Calculated properties

With TASK, we obtain for hexagonal dilithium peroxide (uniaxially strained by -1.5% along [1-100]) a median energy of the optical transitions of 12.72 eV.

With HSE06 hybrid DFT, we obtain for InSc2Ni (P4/mmm, No. 123) (remark: doubtful: it includes the strain energy of another functional's geometry) a formation energy of -0.55 eV/atom.

Calculations on manganese fluorotitanate (Fm-3m, No. 225) with PET-OMat-S (machine-learned potential) yield a shear modulus (Hill average) of 12.04 GPa, a Young's modulus (Hill average) of 34.19 GPa, an elastic constant C11 of 142.6 GPa, an elastic constant C12 of 35.13 GPa, an elastic constant C44 of 1.15 GPa and a Poisson's ratio (Hill average) of 0.420.

With PET-OMat-S (machine-learned potential), we obtain for Co4MnVS8 (R3m, No. 160) a volume of 15.0 Å³/atom.

With r2SCAN meta-GGA, we obtain for ordered Mg0.8Zn0.2S0.8Se0.2 (P1, No. 1) a mean electron effective mass of 0.25 m_e.

Calculations on SnGe (Amm2) (-1.5% uniaxial strain along [100]) with DFT-LDA yield a density of states within about 0.2 eV of the Fermi level of 0.378 states/eV per atom and a uniaxial stress, positive in tension of -1.545 GPa.

With r2SCAN meta-GGA, we obtain for Zr3Ga3Al2 (Pmmm) a density of states within about 0.2 eV of the Fermi level of 0.456 states/eV per atom.

Measurements on GeO2 (P42/mnm) find a volume of 9.26 Å³/atom (diffraction). With revM06, we obtain for pyrite-type germanium(IV) oxide a volume of 8.6 Å³/atom.

Calculations on rhombohedral Lu6MoO12 (R-3, No. 148) with DFT (PBEsol) (remark: doubtful) yield a mean electron effective mass of 2.49 m_e.

With r²SCAN-L, we obtain for La3CP (Cmcm, No. 63) (remark: doubtful: it includes the strain energy of another functional's geometry) a formation energy of -0.76 eV/atom.

With DFT (PBEsol), we obtain for MoWCo4Ni2 (Cmmm) a density of states within about 0.2 eV of the Fermi level of 1.203 states/eV per atom.

With DFT (PBEsol), we obtain for TiRhCu2Ni2 (Imm2, No. 44) an elastic Debye temperature of 461.3 K.

With HSE03, we obtain for Ti8Ru3Pd (P4/mmm, No. 123) a density of states within about 0.4 eV of the Fermi level of 0.710 states/eV per atom.

Calculations on HfCrRuAl (F-43m, No. 216) (under biaxial strain of +1.6% in the (111) plane) with r2SCAN meta-GGA yield a net magnetic moment of 0.75 μB/atom.

When unstrained AgGaSe2 (I-42d) is measured, the band gap is 1.83 eV (polycrystal, 10 K, photoluminescence). Calculations on silver selenogallate (P4_2/m, No. 84) (in the AgAlSe2 lattice) with r²SCAN0 yield a computed band gap of 4.24 eV.

With HSE06+D3, we obtain for carbon dioxide (P4_2/mnm, No. 136) (P42/mnm before relaxation) a computed band gap of 8.32 eV.

Calculations on VRh (Pmma, No. 51) (in the NbRh lattice) with TPSS yield a density of states within about 0.2 eV of the Fermi level of 1.176 states/eV per atom, a mean Fermi velocity of 3.328 10⁵ m/s, a spin polarisation near the Fermi level of -2.76 % and a largest spin moment on one atom of 1.164 μB.

With SG4, we obtain for CdInBiTe (R3m, No. 160) a formation energy of -0.09 eV/atom.

Calculations on CaMn2Bi2 (P-3m1, No. 164) with N12 (remark: not the ground state; doubtful: it relaxed to a cell whose proportions differ from the given one's by over 8%) yield a volume of 24.3 Å³/atom.

With TASK, we obtain for LiZrRhPb (F-43m, No. 216) a mean electron effective mass of 2.20 m_e.

With TASK, we obtain for cubic lanthanum gallium oxide a mean electron effective mass of 0.68 m_e.

With WC, we obtain for NbGe2O6 (P-31m, No. 162) a density of states within about 0.2 eV of the Fermi level of 0.346 states/eV per atom.

Calculations on RbMgCrCl6 (P312, No. 149) ((10-11)-layered antiferromagnetic order) with HSE06 hybrid DFT yield a largest spin moment on one atom of 2.959 μB.

Experimentally, Pd3Sn (Pm-3m) has a volume of 15.71 Å³/atom (diffraction). With LAK, we obtain for L12 Pd3Sn (Pm-3m, No. 221) a volume of 17.3 Å³/atom.

Calculations on AgZnGaS3 (Cm) (-2% biaxial strain in the (001) plane) with HSE06 hybrid DFT yield a computed band gap of 1.97 eV.

With HSE06 hybrid DFT, we obtain for Sc4C3 (I-43d, No. 220) (under biaxial strain of -1.6% in the (110) plane) a volume of 13.1 Å³/atom.

Calculations on NaZr2Cl6 (P-31m, No. 162) with DFT (PBEsol) yield a density of states within about 0.2 eV of the Fermi level of 0.900 states/eV per atom.

Calculations on Y2PdAg (Fm-3m, No. 225) with DFT (PBEsol) yield a density of states within about 0.2 eV of the Fermi level of 0.727 states/eV per atom, a mean Fermi velocity of 5.122 10⁵ m/s, a shear modulus (Hill average) of 29.96 GPa, a Young's modulus (Hill average) of 80.62 GPa, an elastic constant C11 of 121.4 GPa and an elastic constant C12 of 69.99 GPa.

Calculations on BaGe3Te4 (Pm, No. 6) with G0W0+BSE yield a median energy of the optical transitions of 2.693 eV.

With SevenNet-l3i5 (machine-learned potential), we obtain for Ti2Co3Al (R-3m, No. 166) a lowest optical phonon at the zone centre (negative if imaginary) of 49.63 cm⁻¹.

Calculations on PdRu (P-3m1, No. 164) with r2SCAN meta-GGA yield a computed band gap of 0.00 eV.

Calculations on ordered K0.5Na0.5TaO3 (Amm2, No. 38) with DFT (PBEsol) (remark: doubtful) yield a mean electron effective mass of 0.39 m_e.